DFT results

[PET-OMAD-S (machine-learned potential)] Rb₂CdHfSe₄ [P6̄m2, #187], biaxial ε_∥ = +1.5%, (0001) plane: atomic volume = 33.4 Å³ per atom
[DFT (PBE)] L12 TaCo3 [Pm-3m]: atomic volume = 12.0 Å³ per atom; vs measured: volume = 12.36 Å³/atom (diffraction)